DFT results

## IrSi3As3 [R3c]
r2SCAN results
theoretical bandgap: 0.45 eV
observed: IrSi3As3 (Cm): band gap = 1.2 eV (powder, diffuse reflectance)

## PuCm2O5 [R-3m]
r2SCAN results
shear modulus μ: 62 GPa
E-modulus: 163 GPa

## MnVO3-II
r2SCAN+U results
volume per atom: 10.0 Å^3/atom

## TlBr [F-43m]
r2SCAN+rVV10 results
theoretical bandgap: 3.06 eV
observed: TlBr (CsCl type, Pm-3m): band gap = 2.68 eV (indirect)

## Ni2SiO4 [Pnma]
r2SCAN+U results
formation energy per atom: -2.05 eV/atom
observed: formation enthalpy = -1405.2 kJ/mol (olivine, 298.15 K)

## CsAgH2 [P4/mmm]
AFQMC on cohesion (with the RPA's size correction) results
AFQMC cohesive energy: 2.18 eV/atom
fraction of the cohesive energy due to electron correlation: 40 %

## YbAgBi [P63mc]
HSE06 results
theoretical bandgap: 0.00 eV

## Rh2CoSn [Fm-3m]
PBE results
maximum atomic magnetic moment μ_max: 1.88 μ_B
μ_0M_s: 0.47 T
absolute spin polarisation at the Fermi level: 66 %
energetic preference for ferromagnetism over the lowest-lying alternative ordering: 30 meV per magnetic atom
observed: Rh2CoSn (I4/mmm): saturation moment per atom = 0.61 μB